{"formula": "indium sesquitelluride", "sg": "Imm2, no. 44", "case": "r2SCAN+rVV10 optimized structure", "measured": "In2Te3 (F-43m): smallest direct gap 1.14 eV (298 K)", "xc": "DD-RSH-CAM with spin-orbit coupling", "computed least direct gap [eV]": 1.02}
{"formula": "PrCOB", "sg": "Cm, no. 8", "xc": "HSEsol", "remark": "4f levels left out", "computed least direct gap [eV]": 6.02}
{"formula": "IrS2", "sg": "Pnma", "case": "on the r2SCAN structure", "measured": "optical gap 0.9 eV (298 K)", "xc": "G0W0@PBE", "computed least direct gap [eV]": 1.07}
{"formula": "monoclinic sodium metathioantimonite", "sg": "C2/c, no. 15", "case": "with r2SCAN cell and atomic positions", "measured": "NaSbS2 (alloy, Fm-3m): smallest direct gap 2.0 eV (film, optical absorption)", "xc": "DD-RSH-CAM with spin-orbit coupling", "computed least direct gap [eV]": 1.77}
{"formula": "matlockite-type bismuth(III) oxybromide", "measured": "smallest direct gap 3.0 eV (293 K, optical absorption)", "xc": "HSE06", "computed least direct gap [eV]": 3.68}
{"formula": "monoclinic Cu2GeS3", "sg": "Cc", "measured": "band gap 1.59 eV (exciton photoluminescence)", "xc": "GGA-PBEsol", "computed least direct gap [eV]": 0.17}
{"formula": "Pb5S2I6", "sg": "C2/m, no. 12", "case": "r2SCAN+rVV10 optimized structure", "measured": "optical gap 2.0 eV (single crystal, 298 K, approximate value, reflectance)", "xc": "QSGW", "computed least direct gap [eV]": 3.26}
{"formula": "BaCu2GeS4", "sg": "P3121", "case": "on the r2SCAN structure", "measured": "band gap 2.47 eV (powder)", "xc": "an optimally tuned hybrid with spin-orbit coupling", "computed least direct gap [eV]": 2.68}
{"formula": "mixed-valence perovskite CsAuCl3", "xc": "MS2", "computed least direct gap [eV]": 0.87}
{"formula": "Ba2TiGe2O8", "sg": "Cmm2", "xc": "RPBE", "computed least direct gap [eV]": 3.85}
{"formula": "antifluorite dipotassium selenide", "xc": "r2SCAN+D4", "computed least direct gap [eV]": 2.70}
{"formula": "alpha-trizinc diphosphide", "measured": "band gap 1.5 eV", "xc": "HSE06", "computed least direct gap [eV]": 1.17}
{"formula": "scheelite-type strontium molybdate(VI)", "sg": "I41/a, no. 88", "case": "with r2SCAN cell and atomic positions", "xc": "evGW0", "computed least direct gap [eV]": 6.58}
{"formula": "spinel cadmium thiochromite", "sg": "Fd-3m, no. 227", "xc": "HSE06+D3", "remark": "D3 may have made this false", "computed least direct gap [eV]": 2.02}
{"formula": "disilver tungstate", "sg": "Pnn2, no. 34", "case": "single point on the HSE06 geometry", "measured": "optical gap 3.22 eV (at an unstated temperature, on a commercial sample)", "xc": "DD-RSH-CAM with spin-orbit coupling", "computed least direct gap [eV]": 4.39}
{"formula": "Tl3TaS4", "sg": "I-43m", "measured": "band gap 2.6 eV", "xc": "HSE06, corrected for spin-orbit coupling", "computed least direct gap [eV]": 2.90}